[HSE06] intermetallic Co₃PdNi₆ in P2₁/m, No. 11, (010) surface, thickness t = 3.5 Å: computed electronic band gap = 0.00 eV
[HSE06] ZrTa2NbN4 in P-6m2, (11-20) surface, 7.5 Å film: computed electronic band gap = 0.00 eV
[r²SCAN] intermetallic LaAuCu₂, (112̄0) slab, ≈9-Å-thick layer with the outermost Au substituted by Zn, indices in the ordered crystal's lattice basis: computed electronic band gap = 0.00 eV
[r²SCAN] orthorhombic BiVO₄, (010) surface, thickness t = 17.8 Å: computed electronic band gap = 2.84 eV
[r²SCAN] indium gallium aluminum phosphide InGaAl₃P₅ in Imm2, No. 44: computed electronic band gap = 1.87 eV
[HSEsol+SOC] TaCu2Zn3 in P4/mmm, (110) surface, 4.0 Å film: computed electronic band gap = 0.00 eV
[PBEsol+DMFT] manganese germanide MnGe in P6/mmm, No. 191, (101̄0) surface, thickness t = 15.9 Å: computed electronic band gap = 0.00 eV; vs experiment: bulk MnGe (P213): band gap 0 eV (a metal, no gap)
[r²SCAN+rVV10] strontium gallium phosphide SrGaP in Pnma, No. 62, (100) surface, thickness t = 10.8 Å: computed electronic band gap = 0.00 eV
[r²SCAN+D3(BJ)] VSn₂S₅Se in Cm, No. 8, 2D sheet, layer number N = 1 (remark: doubtful: the gap is so narrow that the bands may be crossed or inverted): computed electronic band gap = 0.13 eV
[HSE06] intermetallic MgZrRh in Pnma, No. 62: computed electronic band gap = 0.00 eV
[BEEF-vdW] nickel gallium phosphide Ni₂GaP in P2₁/c, No. 14, (001) surface, thickness t = 7.8 Å: computed electronic band gap = 0.00 eV
[PBEsol] intermetallic La₃AuGa₂ in P4/mmm, No. 123: computed electronic band gap = 0.00 eV
[PBEsol+DMFT] Sc4FeRh3 in I4/mmm, (100) surface, 4.5 Å film: computed electronic band gap = 0.00 eV
[r²SCAN] intermetallic InSn₃, (0001) slab, roughly 11 Å in thickness, outermost In sites occupied by Pb: computed electronic band gap = 0.00 eV
[r²SCAN] Ca₂GeS₄ in Fddd, No. 70, (010) surface, thickness t = 12.1 Å: computed electronic band gap = 2.59 eV
[r²SCAN+D3(BJ)] molybdenum vanadium sulfide MoVS₄ in Cm, No. 8, 2D sheet, 2-layer-thick film: computed electronic band gap = 0.00 eV